First-principles data

Task: estimate the rSCAN result for ordered Ta0.8Nb0.2N (P-6m2, hexagonal).
Answer: volume per atom 10.8 Å3/atom

Q: What does SevenNet-l3i5 (machine-learned potential) give for Mg3CdZn2O6 (P3m1, trigonal)?
A: The volume per atom is 13.0 Å3/atom.

Task: estimate the DFT-LDA result for 1T-PtSe2 (P-3m1, trigonal).
Answer: volume per atom 19.2 Å3/atom
Measurements on it find a volume of 20.18 Å³/atom (diffraction).

Task: estimate the r2SCAN meta-GGA result for Sr2RuFeO6 (Fm-3m, cubic).
Answer: volume per atom 12.1 Å3/atom

Q: What does PET-OMat-S (machine-learned potential) give for CaCu5-type LaNi5 (-0.8% biaxial strain parallel to (0001))?
A: The volume per atom is 14.1 Å3/atom.
Experimentally, unstrained LaNi5 (P6/mmm) has a volume of 14.46 Å³/atom (diffraction).

Q: What does MACE-MPA-0 (machine-learned potential) give for ordered Sn0.25Si0.75 (P-4m2, tetragonal)?
A: The volume per atom is 24.0 Å3/atom.

Task: estimate the DFT-LDA result for Rh (Fm-3m).
Answer: volume per atom 13.3 Å3/atom
When it is measured, the volume is 13.75 Å³/atom (diffraction).

Q: What does SevenNet-0 (machine-learned potential) give for Ir2PtNiSi4 (Pm, monoclinic)?
A: The volume per atom is 14.3 Å3/atom.

Q: What does DFT (PBE) give for ordered Mg0.25Cd0.25Zn0.5O (P3m1, trigonal) (+1.5% biaxial strain parallel to (0001))?
A: The volume per atom is 13.6 Å3/atom.

Task: estimate the DFT (PBE) result for Pd3Nb2Se8 (Pbam, orthorhombic) (-1.2% biaxial strain parallel to (010)).
Answer: volume per atom 23.9 Å3/atom

Task: estimate the PET-OMat-S (machine-learned potential) result for MnFe6Pt (P4/mmm) (+1% uniaxial strain along [110]).
Answer: volume per atom 12.3 Å3/atom

Q: What does DFT (PBEsol) give for MgCu2-type SrAl2?
A: The volume per atom is 23.0 Å3/atom.